Calculated properties

## NbW2GeSi5 (space group Cm)
DFT-r2SCAN results
density of states within about 0.4 eV of the Fermi level: 0.225 states/eV per atom

## gallium(II) sulfide (space group P-6m2), atomically thin sheet, 4-layer
HSE06@PBE results
electron affinity: 3.74 eV

## rock-salt LuBi (space group Fm-3m), (001) surface, 18.4 Å film
DFT-PBEsol results
density of states within about 0.2 eV of the Fermi level: 0.156 states/eV per atom

## InGaS2 (space group P-3m1)
PET-OMat-S+D3(BJ) (machine-learned potential) results
formation energy: -0.63 eV/atom

## MnP-type platinum monogermanide (space group Pnma)
AM05 results
density of states within about 0.2 eV of the Fermi level: 0.239 states/eV per atom

## NbW3S4Se4 (space group P3m1), neutral Nb-on-W antisite (site 2 of 3), 36-atom cell
PBE+D3(BJ) results
remark: doubtful
density of states within about 0.4 eV of the Fermi level: 0.298 states/eV per atom

## NiCuSb2 (space group P-3m1), (11-20) facet, thickness t = 4.0 Å
DFT-PBEsol results
density of states within about 0.2 eV of the Fermi level: 0.497 states/eV per atom

## 3R-molybdenum disulfide (space group R3m), atomically thin sheet, 2-layer
DFT (LDA) results
remark: doubtful
electron affinity: 4.58 eV
experiment: MoS2 (P63/mmc): electron affinity 4 eV

## LaTiGe2 (space group Cmcm), neutral La antisite on the Ti site, simulation box of 32 atoms
DFT-PBEsol results
mean outward shift of the defect site's first shell of neighbours: 0.135 Å
largest shift of a host atom: 0.245 Å

## CuInSe2 (space group Pmn21)
PET-MAD-S 1.6 (machine-learned potential) results
lowest optical phonon at the zone centre (negative if imaginary): 42.04 cm⁻¹

## SnTiS4 (space group P-3m1)
r²SCAN+D3(BJ) results
lattice constant a: 3.544 Å
lattice constant c: 11.63 Å

## YScInN3 (space group I4mm)
DFT-PBE results
elastic constant C13: 113.9 GPa
elastic constant C33: 231.4 GPa
elastic constant C44: 110.7 GPa
Poisson's ratio (Hill average): 0.243
longitudinal speed of sound in a polycrystal: 6.948 km/s
transverse speed of sound in a polycrystal: 4.047 km/s

## Mg5Al3 (space group C2)
DFT (LDA) results
density of states within about 0.4 eV of the Fermi level: 0.426 states/eV per atom

## ordered Sn0.375Ge0.125Si0.5C (space group R3m)
DFT-PBEsol results
formation energy: 0.33 eV/atom

## ordered Hf0.5Zr0.5O2 (space group Pmmn), (100) facet, thickness t = 7.1 Å
PBE0@PBE results
calculated smallest direct gap: 6.211 eV

## ordered In0.5Ga0.5P0.5As0.5 (space group P1), neutral As vacancy (site 3 of 3), simulation box of 24 atoms
DFT-PBEsol results
mean outward shift of the defect site's first shell of neighbours: -0.198 Å
largest shift of a host atom: 0.521 Å

## Sc2B2S5O (space group C2)
DFT-PBE results
bulk modulus: 72 GPa

## LaY4N5 (space group R-3m), (11-20) facet, thickness t = 3.5 Å
DFT-PBE results
surface energy: 1.31 J/m2

## NbMoSe4 (space group P-6m2), neutral Se vacancy (next to 3 Mo), 24-atom cell, from the pure elements
DFT-PBE results
remark: doubtful: it includes the strain energy of another functional's geometry
formation energy: 3.00 eV

## palladium monosilicide (space group P213)
MACE-MPA-0 (machine-learned potential) results
volume: 14.2 Å³/atom
experiment: PdSi (Pnma): volume 14.65 Å³/atom (diffraction)

## In3GaAs4 (space group P-43m), neutral As-on-Ga antisite, 32-atom cell, from the pure elements
MACE-MPA-0 (machine-learned potential) results
formation energy: 1.55 eV

## VOCl (space group Pmmn)
rev-vdW-DF2 results
volume: 16.2 Å³/atom
experiment: volume 16.44 Å³/atom (diffraction)

## ordered Si0.5Ge0.5 (space group P-6m2), N replacing Ge, biaxial ε∥ = +0.8% on (0001), doping level 1/18
r²SCANh results
remark: doubtful: the moment doesn't fit the electron count, so bands are partly filled on this k-mesh
calculated gap between filled and empty levels: 0.000 eV
net spin moment of the cell: 0.750 μB
largest spin moment on one atom: 0.157 μB

## bismuth, (11-20) surface slab, thickness ~9 Å, Ge replacing the outermost Bi atoms
DFT-PBE results
density of states within about 0.2 eV of the Fermi level: 0.387 states/eV per atom

## Ni2Ga3 (space group P-3m1), (0001) facet, thickness t = 14.8 Å
DFT-PBE results
mean distance to the nearest neighbour: 2.455 Å
distance between the film's outermost nuclei: 13.36 Å
shortest distance between two atoms: 2.412 Å

## SnHf2TiO8 (space group P3m1)
DFT-PBE results
formation energy: -2.71 eV/atom

## rutile titanium dioxide (space group P42/mnm), N replacing O, substitution level 1/16
DFT-PBEsol results
lattice constant a: 4.603 Å
lattice constant c: 2.952 Å
mean distance from the doped site to its 3 nearest neighbours: 1.987 Å
change in volume per atom: 0.673 %

## ordered PtS0.4Se1.6 (space group P1), Bi replacing Pt (site 1 of 5), substitution level 1/10
rVV10 results
lattice constant a: 3.809 Å
lattice constant b: 5.232 Å
lattice constant c: 16.63 Å
mean distance from the doped site to its 6 nearest neighbours: 2.851 Å
change in volume per atom: 3.169 %

## ScVC2 (space group R-3m), (11-20) facet, thickness t = 4.6 Å
DFT-PBE results
density of states within about 0.2 eV of the Fermi level: 0.576 states/eV per atom

## PtPdNi2Si2 (space group P3m1), (11-20) facet, thickness t = 3.9 Å
DFT-r2SCAN results
work function: 4.62 eV

## K2ClBr (space group R-3m), S substituting for Cl, 1 in 7
DFT-r2SCAN results
net spin moment of the cell: 0.999 μB
largest spin moment on one atom: 0.517 μB

## B2 YAu (space group Pm-3m), (110) surface, 12.7 Å film
DFT (LDA) results
remark: doubtful: it includes the strain energy of another functional's geometry
surface energy: 1.17 J/m2